Simulation summary

Zn2GaSc3O8 [R-3m] by HSEsol -> theoretical bandgap 4.65 eV
tetragonal BaTiO3 [P4mm], under biaxial strain of +0.5% in the (001) plane by GW (G0W0@LDA) -> theoretical bandgap 3.34 eV [experimental value: unstrained BaTiO3 (P4mm): band gap = 3.4 eV]
Zr2TiNbC2Si2 [Pmm2], under biaxial strain of +0.8% in the (010) plane by r²SCAN -> theoretical bandgap 0.00 eV
half-Heusler LuAuSn, uniaxially strained by +0.8% along [001] by GGA-PBE -> theoretical bandgap 0.00 eV
Ba2SrTi3O9 [P4/mmm] by GGA-PBEsol -> theoretical bandgap 1.78 eV
Na2HgI4 [I-4], under biaxial strain of +2% in the (001) plane by HSE06@PBE -> theoretical bandgap 3.19 eV
MoSiC2 [P3m1] by revTPSS -> theoretical bandgap 0.00 eV
beta-Sb2Te3 by r²SCAN+D3(BJ) (remark: doubtful: the gap is so narrow that the bands may be crossed or inverted) -> theoretical bandgap 0.13 eV [experimental value: Sb2Te3 (R-3m): band gap = 0.28 eV]
PbZrO3 [P4mm], +2.4% biaxial strain in the (100) plane by rVV10 -> theoretical bandgap 2.07 eV
CdSnCu2Se4 [C2] by HSE06 -> theoretical bandgap 0.00 eV [experimental value: CdSnCu2Se4 (stannite, I-42m): band gap = 0.9 eV (298 K)]
Tl2TeCl6 [Fm-3m], 1 GPa by HSEsol -> theoretical bandgap 2.96 eV
Ge6SSe3Te2 [Cm] by GGA-PBEsol -> theoretical bandgap 0.29 eV
HfW2Mo3C6 [P3m1] by GGA-PBEsol -> theoretical bandgap 0.00 eV
LiBiZr2O6 [P4/mmm] by HSE06 -> theoretical bandgap 3.06 eV
Al2BiPO8 [P222] by r²SCAN+rVV10 -> theoretical bandgap 1.89 eV
MgZn3Te4 [Amm2], under biaxial strain of -0.75% in the (001) plane by r²SCAN -> theoretical bandgap 1.80 eV [experimental value: unstrained MgZn3Te4 (alloy, F-43m): band gap = 2.4 eV (UV-vis-NIR transmittance)]
GaScAl2O6 [Pmma], Pmma configuration, 67% heteroatomic pairs by rSCAN -> theoretical bandgap 2.84 eV
YNbO4 [P-4m2] by MS2 -> theoretical bandgap 1.94 eV [experimental value: YNbO4 (C2/c): optical gap = 4.3 eV (luminescence excitation spectrum)]
wurtzite CdS by HSE06@PBE -> theoretical bandgap 2.13 eV [experimental value: band gap = 2.4 eV (greenockite)]
ScInAl2N4 [Pm], lattice parameters set to ScGaAl2N4 values by PW91 -> theoretical bandgap 2.65 eV
TiNbV2N4 [P3m1], under biaxial strain of -4.5% in the (0001) plane by WC -> theoretical bandgap 0.00 eV
Zr4Co4BiSb3 [P-43m] by GGA-PBE -> theoretical bandgap 1.02 eV
TiPt2PdSi4 [Pm], -4.5% (001) biaxial strain, out-of-plane dimension fixed by AM05 -> theoretical bandgap 0.00 eV
norsethite BaMgC2O6 [R-3m], under biaxial strain of +1.5% in the (10-10) plane by PBE+D3 -> theoretical bandgap 4.09 eV
AgCuS2 [P2_1/c], under biaxial strain of +1.2% in the (001) plane by GGA-PBE -> theoretical bandgap 0.00 eV
NdRu3Si2 [P6/mmm] by GGA-PBEsol (remark: 4f levels left out) -> theoretical bandgap 0.00 eV
SiO2 [C2/c] by HSE06@PBE -> theoretical bandgap 7.51 eV [experimental value: SiO2 (quartz, P3121): band gap = 9.0 eV (approximate)]
Si2N2O [Cmc2_1], under biaxial strain of -3% in the (010) plane by GGA-PBE -> theoretical bandgap 5.58 eV
Na6AsPSe8 [P-4] by HSE06@PBE -> theoretical bandgap 1.51 eV
Ge3Si3N8 [Pm], +1.5% biaxial strain in the (100) plane by HSE06@PBE -> theoretical bandgap 4.31 eV
Mo2Sn3S10 [C2/m], uniaxially strained by -2.4% along [010] by rev-vdW-DF2 -> theoretical bandgap 0.00 eV
Ga2AlAs3 [Imm2], uniaxially strained by +1.6% along [010] by GW (G0W0@PBE) -> theoretical bandgap 1.33 eV